At the PBEsol level, α-quartz SiO<sub>2</sub> in P3<sub>2</sub>21, No. 154 (remark: doubtful) shows a reciprocal of the direction-averaged inverse hole effective mass of 3.477 m0.

According to optB86b-vdW, SnF2Br2 in Cmmm (remark: doubtful) has a reciprocal of the direction-averaged inverse hole effective mass of 3.404 m0.

According to MACE-MPA-0 (machine-learned potential), PtAs<sub>2</sub> (platinum arsenide) in Pa-3, No. 205 has a speed of sound (longitudinal, polycrystalline) of 4.772 km s⁻¹, a v<sub>t</sub> (polycrystal) of 2.621 km s⁻¹ and a Debye temperature (elastic) of 329.6 K. Experimentally, it has a Debye temperature of 325 K (approximate).

According to SevenNet-l3i5 (machine-learned potential), the Zn-Bi compound ZnBi in Pbca, No. 61 (+0.8% biaxial strain in the (001) plane) has a strain energy per atom of 0.441 meV atom⁻¹ and a direction-averaged in-plane stress σ<sub>ip</sub> (positive for tension) of 0.297 GPa.

At the PBEsol level, LuYO3 in P3m1 (at 10 GPa) (remark: doubtful) shows a reciprocal of the direction-averaged inverse hole effective mass of 0.792 m0.

According to PBEsol, an ultrathin sheet of PbTiBr<sub>6</sub> (lead titanium bromide) (+3.2% uniaxial strain along a shortest lattice vector, other dimensions held) has an EA of 5.26 eV.

At the PBEsol level, ZnSe (zinc selenide) in R3m, No. 160 (+1.5% biaxial strain in the (0001) plane, other dimensions held) shows a m<sub>e</sub>* of 0.09 m0. Experimentally, unstrained ZnSe (F-43m) has an electron mass of 0.13 m_e.

According to HSE06@PBE, an ultrathin sheet of Ge<sub>2</sub>SeTe (+0.5% biaxial strain in its plane) has a calculated direct band gap of 1.032 eV.